DFT results

We ran r²SCAN+SOC on a free-standing 2D crystal of F2I2O6Sn [P21] (1-layer slab) and found that its EA is 3.5 eV.

When C3N2Ti8(1 1 0) surface [C2/m] (thickness t = 15.4 Å) is calculated with GAM, the calculated band gap is 0.0 eV.

We ran DFT-PBEsol on Li_Zn (next to 6 Cu, 2 Pd and 4 Zn) in Cu5PdZn6 [C2/m] (substituted fraction x = 1/18) and found that its mean density of states in a window of roughly ±0.4 eV centred on EF is 0.297 states/eV per atom.

When V_La^0 in As3GeIr4La2 [P-4m2] (30 atoms per supercell) is calculated with DFT-r2SCAN, the mean radial displacement of the defect's first coordination shell (positive outward) is -0.016 Å and the largest atomic shift in the host crystal is 0.075 Å.

We ran DFT-HSE06 on Cu7Zn2 [P-62m] and found that its calculated band gap is 0.0 eV.

We ran DFT-HSE06 on the (100) surface of ZnTe [P42/mnm] (14.8 Å film) and found that its EA is 3.4 eV. Measurements on ZnTe (F-43m) find an electron affinity of 3.5 eV (300 K).

We ran DFT-r2SCAN on Si_Sn^0 (site 5 of 5) in Ge3Si4Sn5 [Pm] (relative to the pure elements, supercell of 24 atoms) and found that its E_form is 0.0 eV.

When the (110) surface of MgZr3Ti2 [P4/mmm] (6.4 Å film) is calculated with DFT-HSE06, the mean density of states in a window of roughly ±0.2 eV centred on EF is 1.181 states/eV per atom.

When CrZn3Ir5 [Imm2] is calculated with MGGAC, the mean density of states in a window of roughly ±0.4 eV centred on EF is 0.608 states/eV per atom, the spin polarization near the Fermi level is 9.76 % and the largest local magnetic moment (spin contribution) is 2.809 μ_B.

We ran DFT-r2SCAN on Ag2In2Te3Se [Pc] and found that its enthalpy of formation is -0.4 eV per atom.

We ran DFT-HSE06 on Fr4HfTe4(1 1 0) surface [I-42m] (thickness t = 16.4 Å) and found that its calculated Eg (direct) is 2.690 eV.

We ran DFT-HSE06 on beta-uranium disilicide(11-20) surface [P6/mmm] (thickness t = 10.0 Å) and found that its calculated band gap is 0.0 eV.

When PbClBr [Pnma] is calculated with DFT (LDA) (remark: doubtful: it includes the strain energy of another functional's geometry), the enthalpy of formation is -1.2 eV per atom.

We ran MS-PBEl on Ca4InSb(1 0 1) surface [P4/mmm] (thickness t = 4.3 Å) and found that its EA is 2.0 eV.

When a free-standing 2D crystal of CrS6Sb2 [C2/m] (2 layers thick) is calculated with r²SCAN+rVV10, the vacuum work function is 5.6 eV.

We ran vdW-DF3-opt1 on Hf_La (next to 6 La, 2 Mg and 6 Zn) in La4MgZn3 [Pmmm] (substituted fraction x = 1/16) (remark: doubtful: it includes the strain energy of another functional's geometry) and found that its substitution energy E_sub is 1.0 eV.

When Au_Ga in delafossite copper(I) gallium oxide (25% Au doping) is calculated with DFT-HSE06, the calculated largest gap near EF is 1.730 eV and the calculated energy gap between occupied and unoccupied states is 1.730 eV. Experiment gives undoped CuGaO2 (R-3m) a band gap of 2.55 eV (powder, optical absorption).

We ran DFT-PBEsol on Bi_Sc^0 (site 3 of 3) in BiSc4Se3 [Pmmm] (relative to the pure elements, supercell of 32 atoms) and found that its E_form is 4.2 eV.

When Sb_Bi (6-fold site) in β-bismuth orthoniobate (substituted fraction x = 1/4) is calculated with r²SCAN+rVV10 (remark: doubtful: it includes the strain energy of another functional's geometry), the substitution energy E_sub is 0.2 eV.

When Nb3NiTa2 [R-3m] is calculated with DFT-r2SCAN, the lattice parameter a is 5.265 Å, the cell length c is 12.83 Å, the density is 11.31 g/cm^3, the average nearest-neighbor distance ⟨dNN⟩ is 2.758 Å and the mean bond length at the Nb site for 6-fold coordination is 2.630 Å.

When P_Se (site 2 of 2) in a sheet of Mo2SSe2Te (substituted fraction x = 1/12) is calculated with DFT-r2SCAN (remark: doubtful), the ionization potential is 5.0 eV.

We ran DFT-HSE06 on a neutral Cu interstitial in BaRuSbO6 [P312] (27-atom cell, from the pure elements) (remark: doubtful: it includes the strain energy of another functional's geometry) and found that its E_form is 0.1 eV.

We ran DFT-HSE06 on Ca2CoMoO6 [I4/m] and found that its net magnetization is 0.3 μ_B/atom.

When a (101)-oriented slab of Mn2Ta3W (film thickness ~12 Å, {310}-oriented with respect to the parent cubic axes, Fe in place of the outermost Mn) is calculated with DFT-HSE06, the mean density of states in a window of roughly ±0.2 eV centred on EF is 0.410 states/eV per atom, the spin polarization near the Fermi level is 8.06 % and the largest local magnetic moment (spin contribution) is 2.761 μ_B.

When Pd_Al in AlC2Zr3 MAX phase (substituted fraction x = 1/6) is calculated with DFT-HSE06, the substitution energy E_sub is 0.1 eV.

When B replacing Zn in N6Zn [P1] (1 of 4 replaced) is calculated with DFT-HSE06, the lattice parameter a is 5.369 Å, the cell length b is 5.904 Å, the cell length c is 7.281 Å, the mean dopant–neighbour distance over the 4 closest atoms is 1.559 Å and the relative change in volume per atom is -8.845 %.

When H_i^0 in phosphonium bromide (PH4Br) [P4/nmm] (48 atoms per supercell) is calculated with r²SCAN+D3(BJ) (remark: doubtful: differences from other cells or methods may come from unequal k-meshes, smearings or other settings), the largest local magnetic moment (spin contribution) is 0.578 μ_B.

We ran TASK on Cl6IrMgRb [P312] (remark: doubtful) and found that its directional harmonic mean hole mass ⟨1/mh*⟩⁻¹ is 4.226 m_e.

We ran LAK on BaFe4Se8Sr [P4/m] (remark: not the ground state; doubtful: it includes the strain energy of another functional's geometry) and found that its enthalpy of formation is -0.7 eV per atom.

When Zn_In in In2Ir5Sn5 [I4mm] (substituted fraction x = 1/6) is calculated with r²SCAN+rVV10 (remark: doubtful: the average over energy may be far from the value at the Fermi level itself, and can even change the other way), the mean density of states in a window of roughly ±0.4 eV centred on EF is 0.374 states/eV per atom.

When Pd5SiZn2 [Pbam] is calculated with PET-OMAD-S (machine-learned potential) (remark: without LO-TO splitting), the top zone-centre optical mode is 353 cm^-1.

We ran DFT-r2SCAN on Zn_V in body-centered cubic vanadium metal (substituted fraction x = 1/32) and found that its substitution energy E_sub is 0.0 eV.